Simulation summary

ZnSnO3 (space group R3c), +1% biaxial strain in the (0001) plane by PET-OMAD-S (machine-learned potential) => volume 11.4 Å³/atom
Cl2Se3 (space group P21/c), uniaxial ε_[100] = +2.4%, ε⊥ = 0 by HSE06@PBE => calculated minimum direct energy gap 2.397 eV
FeGe2Mn (space group P6/mmm), +0.5% biaxial strain parallel to (0001) by DFT-PBE => net spin moment 0.73 μ_B/atom
InS2Tl-III, +2% biaxial strain parallel to (11-20) by B3LYP => calculated minimum direct energy gap 2.413 eV; vs lab value: unstrained InS2Tl (layered, C2/c): smallest direct gap 2.58 eV (10 K, absorption and reflection spectroscopy)